According to DFT (PBEsol), LuGaAl$_2$O$_6$ (space group Cm, monoclinic) (remark: doubtful) has a hole mass (harmonic mean over directions) of 2.146 m_e.
According to rVV10, W$_2$Re$_2$SSe$_7$ (space group Pm, monoclinic) has a volume of 20.9 Å³ per atom.
At the DFT (PBEsol) level, InGa$_4$YN$_6$ (space group P3m1, trigonal) ((0001) in-plane biaxial strain of -1%) shows a theoretical band gap of 0.75 eV.
At the DFT (PBE) level, TaWC$_2$ (space group P4/mmm, tetragonal) shows a density of states within about 0.2 eV of the Fermi level of 0.401 states/eV per atom and a mean Fermi velocity of 8.408 10⁵ m/s.
When unstrained ZrRuSi (Fe2P type, P-62m) is measured, the band gap is 0 eV (a metal, no gap). According to SCAN, ZrRuSi (space group P$\bar{6}$2m, hexagonal) (applied [1$\bar{1}$00]–[11$\bar{2}$0] shear of +2.25%) has a theoretical band gap of 0.00 eV.
According to r2SCAN+rVV10, WCoNi$_2$ (space group Pmmm, orthorhombic) (remark: not the ground state; doubtful: it includes the strain energy of another functional's geometry) has a formation energy of 0.12 eV per atom.
Experiment gives Ta2O5 (Pmmm) at ambient pressure a volume of 12.73 Å³/atom (diffraction). According to r2SCAN meta-GGA, B-ditantalum pentoxide (external pressure of 4 GPa) has a volume of 11.7 Å³ per atom.
According to DFT (PBE), VIr$_5$Ag$_2$B$_2$ (space group P4/mbm, tetragonal) has a lattice constant a of 9.685 Å and a lattice constant c of 2.876 Å.
At the r2SCAN meta-GGA level, NaBiSe$_2$ (space group R$\bar{3}$m, rhombohedral) shows a lowest optical phonon at the zone centre (negative if imaginary) of 66.20 cm⁻¹.
According to DFT (PBE), a sheet of BN (+2.4% uniaxial strain along a shortest lattice vector, other dimensions held) has a lowest optical phonon at the zone centre (negative if imaginary) of 807.3 cm⁻¹.
At the rev-vdW-DF2 level, HfZrCl8 (space group P2) (+3% biaxial strain in the (001) plane) shows a volume of 28.4 Å³ per atom.
According to optB88-vdW, YNbSe$_4$ (space group P$\bar{6}$m2, hexagonal) (remark: without LO-TO splitting) has a highest zone-center phonon of 243 cm⁻¹.
According to r2SCAN meta-GGA, InGa2Bi3 (space group P3m1) (+1.6% biaxial strain in the (0001) plane, other dimensions held) has a theoretical band gap of 0.00 eV.
In the lab, unstrained LaRu3Si2 (P6/mmm) shows a = 5.676, c = 3.558 Å (powder XRD at room temperature). According to DFT (PBEsol), LaRu$_3$Si$_2$ (space group P6/mmm, hexagonal) ((10$\bar{1}$0) in-plane biaxial strain of +1%) has a lattice constant c of 3.609 Å, a density of 8.361 g/cm³, a mean distance to the nearest neighbour of 2.556 Å, a shortest distance from La to its first shell of neighbours of 3.217 Å, a longest distance from La to its first shell of neighbours of 3.609 Å and a strain normal to the (10-10) plane of -0.958 %.
According to GFN1-xTB (tight binding), SnSi$_3$CGe$_3$ (space group Pmm2, orthorhombic) has a volume of 20.1 Å³ per atom.
According to r2SCAN meta-GGA, a sheet of MoSeTe (remark: doubtful) has an electron affinity of 3.41 eV.